DFT results

According to r²SCAN, VLiRb2O4 (Cmc2_1) has a theoretical least direct gap of 4.44 eV.
According to HSE, IrBiS3 (Pnma) has a theoretical least direct gap of 1.82 eV.
At the r2SCAN+rVV10 level, BC2N (Pmm2) shows a theoretical least direct gap of 4.21 eV.
At the HSE level, Sr2PdSe (I41/amd) shows a theoretical least direct gap of 1.52 eV and a theoretical band gap with spin-orbit coupling of 1.39 eV.
At the HSE level, CaAlSiO4F (C2/c) shows a theoretical least direct gap of 7.28 eV.
According to r²SCAN, GaTaNa10P6 (P2_1) has a theoretical least direct gap of 1.80 eV.
According to HSE, skutterudite Ge3Ir2S3 has a theoretical least direct gap of 1.82 eV.
At the HSE level, Se9S2 (C2) shows a theoretical least direct gap of 2.61 eV, a theoretical band gap with spin-orbit coupling of 2.50 eV, a density of 3.40 g/cm³ and an energy above competing phases of 10 meV/atom.
At the HSE level, ordered Mg0.5Cd0.5BeS2 (Pc) shows a theoretical least direct gap of 4.17 eV.
According to HSE, lithium nickel vanadate (LiNiVO4) (P4_122) has a theoretical least direct gap of 4.01 eV.
At the HSE level, CdBON (R-3c) shows a theoretical least direct gap of 3.51 eV and a theoretical band gap with spin-orbit coupling of 3.50 eV.
At the r2SCANh level, calcium selenite (CaSeO3) (P2_1/c) shows a theoretical least direct gap of 5.92 eV, a density of 3.94 g/cm³ and an energy above competing phases of -88 meV/atom.
According to HSE, Ga7Se10 (R32) has a theoretical least direct gap of 2.58 eV and a theoretical band gap with spin-orbit coupling of 2.53 eV.
According to HSE, AlIn2Cs3Te6 (I4/mcm) has a theoretical least direct gap of 2.13 eV and a theoretical band gap with spin-orbit coupling of 1.80 eV.
According to HSE, aluminum oxyhydroxide (AlO(OH)) (I4/m) has a theoretical least direct gap of 4.13 eV.
According to HSE, Be5Zn2O7 (C2) has a theoretical least direct gap of 5.97 eV.
According to HSE, TiZnCuKS4 (Ama2) has a theoretical least direct gap of 2.87 eV.
At the HSE level, Na3SbBr6 (P21/c) shows a theoretical least direct gap of 3.80 eV and a theoretical band gap with spin-orbit coupling of 3.52 eV.
According to HSE, Ca3LiSbO6 (R-3c) has a theoretical least direct gap of 5.82 eV.
At the HSE level, GdKO2 (R-3m) shows a theoretical least direct gap of 5.34 eV and a theoretical band gap with spin-orbit coupling of 5.25 eV.
According to HSE06+D3, Mo2RbO4F5 (Imm2) has a theoretical least direct gap of 5.55 eV, a theoretical band gap with spin-orbit coupling of 4.54 eV, a density of 3.92 g/cm³ and an energy above competing phases of 5 meV/atom.
According to HSE, alpha-terbium metaborate (remark: 4f levels left out) has a theoretical least direct gap of 7.69 eV.
At the HSE level, MgKSb (P4/nmm) shows a theoretical least direct gap of 1.87 eV and a theoretical band gap with spin-orbit coupling of 1.66 eV.
According to HSE, ordered CdTe0.75Se0.25 (Pmm2) has a theoretical least direct gap of 1.39 eV.
At the HSE level, TaScN2 (P6_3/mmc) shows a theoretical least direct gap of 0.34 eV and a theoretical band gap with spin-orbit coupling of 0.17 eV.
At the HSE level, Y4Al4O11 (P1) shows a theoretical least direct gap of 3.01 eV.
According to HSE, UCuCsTeSe2 (Cmcm) has a theoretical least direct gap of 1.80 eV.
According to HSE, ReRbO3S (P2_1/c) has a theoretical least direct gap of 3.87 eV and a theoretical band gap with spin-orbit coupling of 3.84 eV.
According to HSE, ordered Mg0.5Zn0.5O (Pmmn) has a theoretical least direct gap of 4.84 eV. Measurements on Mg0.5Zn0.5O (alloy, P63mc) find a band gap of 4.5 eV (film).
According to HSE, CuCl2 (Pnnm) has a theoretical least direct gap of 2.90 eV.
According to HSE, Cd35HgTe28Se8 (P-4m2) has a theoretical least direct gap of 1.04 eV.
According to HSE, WTa2Ti3O14 (P2_1/m) has a theoretical least direct gap of 3.29 eV and a theoretical band gap with spin-orbit coupling of 2.50 eV.